Simulation summary

- Rb3Fe2O3(PO4) in Cm: DFT-PBE mass density 3.57 g/cm^3, energy relative to competing phases -27 meV atom⁻¹, cohesion energy 4.72 eV atom⁻¹
- NiFe₂S₄ in Imma, orthorhombic: DFT (r2SCAN) mean atomic volume 17 Å^3/atom
- LiMnTe₂ in P312, trigonal: DFT (r2SCAN) mean atomic volume 24 Å^3/atom
- Au₂Se in Pn3̄m, cubic: DFT-PBE mean atomic volume 29 Å^3/atom
- Ag3BCl6 in C2/m: DFT (r2SCAN) net magnetic moment μ 0.0 μ_B/atom
- Hf₃Ni₄Sb₄ in Amm2, orthorhombic: r²SCAN+rVV10 mean atomic volume 20 Å^3/atom
- Li₃EuMoN₄ in P4̄3m, cubic: DFT (r2SCAN) largest atomic magnetic moment 6.25 μ_B, μ_0M 0.57 T, magnitude of the spin polarisation P at the Fermi energy 100 %, min(E_non-FM) − E_FM 17.9 meV per magnetic atom
- Lu₂SnS₄ in Fd3̄m, cubic: DFT (r2SCAN) mass density 5.40 g/cm^3, energy relative to competing phases 76 meV atom⁻¹, cohesion energy 5.12 eV atom⁻¹
- BaNi₂V₂O₈ in R3̄, rhombohedral: r²SCAN+U mean atomic volume 13 Å^3/atom [lab value: volume = 12.58 Å³/atom (diffraction)]
- rock-salt LuS: DFT-PBE net magnetic moment μ 0.0 μ_B/atom
- Li7Rh7B4 in Cmmm: DFT (r2SCAN) mass density 6.08 g/cm^3, energy relative to competing phases 10 meV atom⁻¹, cohesion energy 4.54 eV atom⁻¹, D(E_F) 0.31 per eV per atom
- Rb₃P₇ in P4₁, tetragonal: hybrid DFT (HSE06) computed energy gap 3.0 eV
- Ta₅WSe₃ in Pmmn, orthorhombic: DFT (r2SCAN) mass density 12.64 g/cm^3, energy relative to competing phases 70 meV atom⁻¹, cohesion energy 6.62 eV atom⁻¹, D(E_F) 0.75 per eV per atom
- AlB2-type ScB₂: DFT-PBE mass density 3.67 g/cm^3, cohesion energy 6.38 eV atom⁻¹, D(E_F) 0.32 per eV per atom [lab value: density = 3.67 g/cm³ (AlB2 type, 298 K)]
- ReO3-type CaZrF₆: DFT (r2SCAN) ε(0) 5
- Gd₄Cu₅Zn₃ in Pm, monoclinic: DFT-PBE shear modulus μ 22.2 GPa, E-modulus 60 GPa